Simulation summary

MoO3 [P6/mmm] was studied in r2SCAN+rVV10, where its E_form equals -1.71 eV atom⁻¹. As measured, MoO3 (MoO3 type, Pnma) has a formation enthalpy of -745.6 kJ/mol (298 K).

Within DFT-HSE06, MoY3O6 [R-3] (+3% biaxial strain in the (10-10) plane, other dimensions held) (remark: doubtful: a missing or small moment may come from starting with too little spin, or none) is found to have a theoretical lowest direct bandgap of 1.254 eV.

SnCd2Pb2Se5 [R-3m] (R-3m order with 25% unlike pairs) was studied in PET-OMat-S (machine-learned potential), where its modulus of rigidity (Hill average) equals 19.02 GPa, its E_VRH equals 50.77 GPa, its elastic modulus C11 equals 73.56 GPa, its elastic modulus C12 equals 39.72 GPa, its elastic modulus C13 equals 39.44 GPa and its elastic modulus C33 equals 76.54 GPa.

RhCsS2 [R-3m] was studied in PET-OMat-S (machine-learned potential), where its modulus of rigidity (Hill average) equals 31.56 GPa, its E_VRH equals 80.52 GPa, its elastic modulus C11 equals 122.8 GPa, its elastic modulus C12 equals 36.72 GPa, its elastic modulus C13 equals 35.35 GPa and its elastic modulus C33 equals 85.79 GPa.

WCuSr2O6 [C2/m] was studied in HSEsol, where its highest spin moment of any atom equals 0.764 Bohr magnetons. As measured, WCuSr2O6 (I4/m) has an ordered moment of 0.57 μB (for Cu, 3 K, high-flux neutron powder diffraction).

Within DFT-r2SCAN, RhRbS2 [R-3m] is found to have a bulk elastic modulus of 71 GPa.

C2H4N2Te2 [P21/c] was studied in CAM-B3LYP, where its theoretical lowest direct bandgap equals 4.650 eV.

Within MACE-MPA-0 (machine-learned potential), Ag3Ni6Ru [P3m1] is found to have a bulk elastic modulus of 150 GPa.

Within B1WC, Mg5HgS4Se2 [P3m1] is found to have a theoretical lowest direct bandgap of 2.220 eV and a median optical excitation energy of 7.455 eV.

InCd2LiSe4 [I-42m] (+3% biaxial strain in the (001) plane, other dimensions held) was studied in DFT-r2SCAN, where its electron band mass equals 0.16 m₀.

Within DFT-HSE06, CoTaSe5 [Cmcm] (on the lattice of TaCoTe5) is found to have a highest spin moment of any atom of 2.131 Bohr magnetons.

Within MS1, Al2Pt3Mg3 [Immm] (on the lattice of Mg3Pt3Zn2) is found to have a density of states within about 0.2 eV of the Fermi energy of 0.348 states/eV per atom.

Within GW (G0W0 from r2SCAN), ScSeCl7 [P1] is found to have a theoretical band gap of 5.42 eV.

tetragonal urea (CH4N2O) was studied in MGGAC, where its hole effective mass (harmonic mean over directions) equals 4.838 m₀.

V2ScB6 [P6/mmm] (P6/mmm order with 50% unlike pairs) was studied in HSEsol, where its theoretical band gap equals 0.00 eV.

CoRh4Si2 [R-3m] (spins parallel) was studied in DFT-PBEsol, where its a-axis lattice constant equals 4.028 angstrom, its unit cell dimension c equals 19.79 angstrom, its theoretical density equals 9.440 g/cc and its average nearest-neighbor distance ⟨dNN⟩ equals 2.434 angstrom.